DFT results

When K<sub>2</sub>MoS<sub>2</sub> (No. 148) is calculated with PBEsol, the E<sub>form</sub> is -0.66 eV atom⁻¹. We ran r2SCAN on Ba<sub>6</sub>PbBi<sub>2</sub> (No. 139) and found that its maximum local magnetic moment is 0.09 μB, its magnetisation μ<sub>0M</sub> is 0.04 T, its magnitude of the spin polarisation of the Fermi-level density of states is 27 % and its E(lowest non-FM order) − E(FM) is 18.9 meV per magnetic atom. Experimentally, LiBeP (P4/nmm) has a density of 1.98 g/cm³ (anti-PbFCl type). When LiBeP (No. 129) is calculated with r2SCAN+rVV10, the theoretical density is 2.00 g/cc, the energy relative to the most stable decomposition products is -129 meV atom⁻¹ and the cohesive energy per atom is 3.69 eV atom⁻¹. We ran r2SCAN+D4 on gamma′-GaSe and found that its magnetic moment per atom is 0.00 Bohr magnetons per atom. We ran r2SCAN+rVV10 on NaBaP (No. 189) and found that its min ω<sub>opt</sub>(Γ) is 70 1/cm, its highest Γ-point phonon frequency including LO–TO splitting is 263 1/cm and its average frequency of the IR-active modes is 158 1/cm. We ran r2SCAN on YPt<sub>2</sub>Be<sub>2</sub>C (No. 139) and found that its theoretical density is 9.99 g/cc, its energy relative to the most stable decomposition products is 187 meV atom⁻¹, its cohesive energy per atom is 5.75 eV atom⁻¹ and its N(E<sub>F</sub>) is 0.20 per eV per atom. When Ta6GaSn (Pm-3) is calculated with r2SCAN, the E<sub>form</sub> is -0.09 eV atom⁻¹. When Cs<sub>2</sub>Nb<sub>3</sub>Sn<sub>5</sub>I (No. 166) is calculated with r2SCAN, the transport spin polarisation P<sub>t</sub> (negative for minority spin) is 0.0 %, the largest principal plasma frequency is 3.90 eV, the resistivity–mean free path product is 31.1 10⁻¹⁶ Ω m², the ρλ along the best axis is 20.7 10⁻¹⁶ Ω m² and the root mean square Fermi velocity is 6.20 10⁵ m/s. When ordered ZnSn<sub>0.5</sub>Ge<sub>0.5</sub>N<sub>2</sub> (No. 31) is calculated with r2SCAN, the average volume per atom is 12.3 A^3/atom. When NH3OF4 (R3) is calculated with r2SCAN+D4, the average volume per atom is 13.1 A^3/atom. When CaThSe<sub>2</sub> (No. 166) is calculated with r2SCAN, the theoretical density is 6.91 g/cc, the energy relative to the most stable decomposition products is 77 meV atom⁻¹, the cohesive energy per atom is 5.21 eV atom⁻¹ and the N(E<sub>F</sub>) is 0.50 per eV per atom. Measurements on SrPbO3 (Pnma) find a band gap of 1.76 eV (optical). When SrPbO<sub>3</sub> (No. 221) is calculated with r2SCAN, the calculated energy gap is 0.00 eV.